r2SCAN+U run on Ce1 Cs2 I6 Li1 (Fm-3m) finished: ΔH_f = -1.71 eV atom⁻¹
diffusion Monte Carlo on cohesion (with LDA's fixed nodes, against r2SCAN+rVV10) run on scandium(III) selenide (Sc2Se3) (C2/m) finished: change in cohesive energy on going from DFT to diffusion QMC = -0.20 eV atom⁻¹
r²SCAN run on CoAs2 (Pbca) finished: volume = 15.2 Å³ per atom; vs expt.: CoAs2 (P21/c): volume = 15.42 Å³/atom (diffraction)
r2SCAN+rVV10 run on Pt2 Se6 Sn1 (P-31m) finished: mass per unit volume = 7.52 g cm⁻³, cohesive energy (E_coh) = 4.00 eV atom⁻¹